{"compound": "Ni8MoV", "space_group": "P4/m", "system": "+1.6% uniaxial strain along [100]", "method": "HSE06", "computed electronic band gap [eV]": 0.0}
{"compound": "C6H4F8N2O6", "space_group": "P-1", "system": "+1.6% biaxial strain in the (100) plane, other dimensions held", "method": "GW (G0W0@HSE06)", "computed electronic band gap [eV]": 9.8}
{"compound": "Li2Ca2STeF2", "space_group": "P4mm", "method": "HSE06", "computed electronic band gap [eV]": 2.7}
{"compound": "Sc3VIr4", "space_group": "R-3m", "method": "TM", "computed electronic band gap [eV]": 0.0}
{"compound": "ZnCd4S5", "space_group": "R3m", "method": "HSE06", "computed electronic band gap [eV]": 2.2}
{"compound": "Mn3C", "space_group": "Pnma", "method": "SCAN", "computed electronic band gap [eV]": 0.0}
{"compound": "Sr2SnO4", "space_group": "Fddd", "measured": "Sr2SnO4 (Cmce): optical gap = 4.6 eV (roughly, at an unstated temperature, by optical absorption)", "method": "HSE06", "computed electronic band gap [eV]": 4.1}
{"compound": "SnNbS3Se", "space_group": "Pm", "method": "r²SCAN+rVV10", "computed electronic band gap [eV]": 0.0}
{"compound": "NiTaTiSi3", "space_group": "Amm2", "method": "r²SCAN", "computed electronic band gap [eV]": 0.0}
{"compound": "C10H24N2NiO6", "space_group": "C2", "system": "at 3 GPa", "method": "HISS", "computed electronic band gap [eV]": 6.6}
{"compound": "ZnPd3Y2Si4", "space_group": "P-4m2", "system": "-2% biaxial strain in the (001) plane", "method": "r²SCAN", "computed electronic band gap [eV]": 0.0}
{"compound": "Ga2B3N5", "space_group": "Cm", "system": "+1.5% biaxial strain in the (010) plane", "method": "HSE06", "computed electronic band gap [eV]": 4.1}
{"compound": "Rb2CuAgHfTe4", "space_group": "C222", "system": "at 3 GPa", "method": "r²SCAN", "computed electronic band gap [eV]": 1.4}
{"compound": "Ir2SrSi2", "space_group": "I4/mmm", "system": "+3% uniaxial strain along [100]", "method": "HSEsol", "computed electronic band gap [eV]": 0.0}
{"compound": "SnAu5", "space_group": "R32", "system": "+3% biaxial strain in the (0001) plane, other dimensions held", "measured": "unstrained SnAu5 (R32): band gap = 0 eV (a metal, no gap)", "method": "r²SCAN+rVV10", "computed electronic band gap [eV]": 0.0}
{"compound": "V2AlC (vanadium aluminum carbide)", "space_group": "R3m", "measured": "V2AlC (MAX phase, P63/mmc): band gap = 0 eV (a metal, no gap)", "method": "HSE06", "computed electronic band gap [eV]": 0.0}
{"compound": "Al4Fe5Mn", "space_group": "P4/mmm", "method": "HISS", "remark": "doubtful: it relaxed to a cell whose proportions differ from the given one's by over 8%", "computed electronic band gap [eV]": 0.0}
{"compound": "InCd2SbO6", "space_group": "R3", "method": "HSE06", "computed electronic band gap [eV]": 2.4}
{"compound": "Al2SnGeP4", "space_group": "Fmm2", "method": "WC", "computed electronic band gap [eV]": 0.0}
{"compound": "GaZnY", "space_group": "P63/mmc", "method": "r²SCAN", "computed electronic band gap [eV]": 0.0}
{"compound": "α-titanium", "space_group": "P63/mmc", "system": "+1% biaxial strain in the (11-20) plane", "measured": "unstrained Ti (P63/mmc): band gap = 0 eV (a metal, no gap)", "method": "HSE06", "computed electronic band gap [eV]": 0.0}
{"compound": "CrLaC2", "space_group": "Amm2", "system": "at 4 GPa", "method": "PBEsol", "computed electronic band gap [eV]": 0.0}
{"compound": "C7H8N4S", "space_group": "P21", "system": "at 2 GPa", "method": "RS-DDH", "computed electronic band gap [eV]": 4.3}
{"compound": "Ag2AlGaS4", "space_group": "I-4", "method": "HSE06@PBE", "computed electronic band gap [eV]": 2.7}